Computed values

DFT (PBE) gives a (11-20) film of Sr₂NF (≈8-Å-thick layer, film plane {110} in the underlying cubic frame, outermost F exchanged for Cl) an ionization energy of 2.49 eV.
PBE+D3(BJ) predicts that a sheet of Sb₂SeTe₂ (No. 166) (3 layers thick) (remark: doubtful) has an ionization energy of 4.54 eV.
DFT (PBE) predicts that the (11-20) surface of ScGaAlN3 (P3m1) (4.8 Å film) has an ionization energy of 4.45 eV.
HSEsol gives zincblende CuCl (110) (No. 216) (slab thickness = 13.4 Å) (remark: doubtful: the cells may differ in a second way, such as a distortion that only some of them made, so their differences needn't come from the stated change) an ionization energy of 6.31 eV.
r2SCAN+D3(BJ) gives GeSi₂N₄ (010) (No. 11) (slab thickness = 7.4 Å) an ionization energy of 6.08 eV.
HSE06@PBE gives rhombohedral GeSe (112̄0) (No. 160) (slab thickness = 21.5 Å) an ionization energy of 4.76 eV. As measured, GeSe (orthorhombic layered, Pnma) has an ionisation energy of 5.48 eV (XPS).
RPBE predicts that MgCd₂Te₃ (112̄0) (No. 156) (slab thickness = 4.7 Å) has an ionization energy of 5.48 eV.
DFT (PBE) gives a sheet of TiSnS₄ an ionization energy of 6.39 eV.
r2SCAN meta-GGA gives Ga₂SbBi (112̄0) (No. 160) (slab thickness = 9.0 Å) an ionization energy of 4.44 eV.
DFT (PBE) gives Na₃YCl₆ (112̄0) (No. 148) (slab thickness = 10.5 Å) an ionization energy of 6.94 eV.
DFT (PBE) predicts that w-BN (112̄0) (No. 186) (slab thickness = 6.4 Å) has an ionization energy of 6.47 eV.
DFT (PBEsol) gives SrSO₃ (010) (No. 11) (slab thickness = 7.9 Å) an ionization energy of 5.75 eV.
r2SCAN meta-GGA gives the (110) surface of LaSO (Cmce) (10.7 Å film) an ionization energy of 3.81 eV.
PBE+D3(BJ) predicts that a sheet of CdGeI₄ (No. 6) (1 ML) has an ionization energy of 5.88 eV.
DFT (PBE) predicts that a (001) film of Sc₂InN₃ (≈10-Å-thick layer, film plane {110} in the underlying cubic frame, outermost Sc exchanged for Y) has an ionization energy of 2.82 eV.
DFT (PBE) predicts that Al₂NP (100) (No. 115) (slab thickness = 12.4 Å) has an ionization energy of 4.84 eV.
DFT (PBEsol) predicts that a sheet of Pb₃GeI₈ has an ionization energy of 6.14 eV.
DFT (PBEsol) gives a (110) film of InSb (about 9 Å thick, with As for the outermost Sb) an ionization energy of 4.72 eV.
LAK predicts that ordered Hg₀.₈Zn₀.₂Se (112̄0) (No. 160) (slab thickness = 6.4 Å) has an ionization energy of 5.57 eV.
DFT (PBEsol) predicts that ordered Zr₀.₅Ti₀.₅O₂ (100) (No. 31) (slab thickness = 3.9 Å) has an ionization energy of 7.61 eV.
rSCAN gives a (0001) film of Rh2S3 (about 8 Å thick, with In for the outermost Rh) an ionization energy of 5.67 eV.
r2SCAN meta-GGA predicts that ilmenite-type CdTiO₃ (101̄1) (slab thickness = 13.0 Å) has an ionization energy of 6.43 eV.
revPBE gives antifluorite Na₂Te (111) (slab thickness = 12.3 Å) an ionization energy of 4.00 eV.
DFT (PBEsol) gives half-Heusler ZrCoBi (110) (slab thickness = 4.4 Å) an ionization energy of 3.96 eV.
DFT (PBEsol) gives PbSiGe₂ (112̄0) (No. 160) (slab thickness = 4.2 Å) an ionization energy of 4.71 eV.
DFT-LDA gives a sheet of InGaSe2 (R3m) (4 layers) (remark: doubtful) an ionization energy of 5.01 eV.
PBEsol+D3(BJ) predicts that chalcopyrite MgSiAs₂ (110) (slab thickness = 8.4 Å) has an ionization energy of 5.18 eV.
DFT-LDA gives the (010) surface of CdHgZnTe3 (Imm2) (6.7 Å film) an ionization energy of 5.22 eV.
r2SCAN meta-GGA predicts that LiSi₂N₃ (110) (No. 36) (slab thickness = 13.7 Å) has an ionization energy of 5.77 eV.
DFT (PBEsol) gives a sheet of HfSn2Se6 an ionization energy of 5.82 eV.
r2SCAN+D3(BJ) predicts that a sheet of ordered GaTe₀.₅Se₀.₅ (No. 160) (3 layers thick) (remark: doubtful) has an ionization energy of 4.63 eV.
MS2 predicts that a sheet of MoSeTe (P63mc) (2 layers) (remark: doubtful) has an ionization energy of 5.68 eV.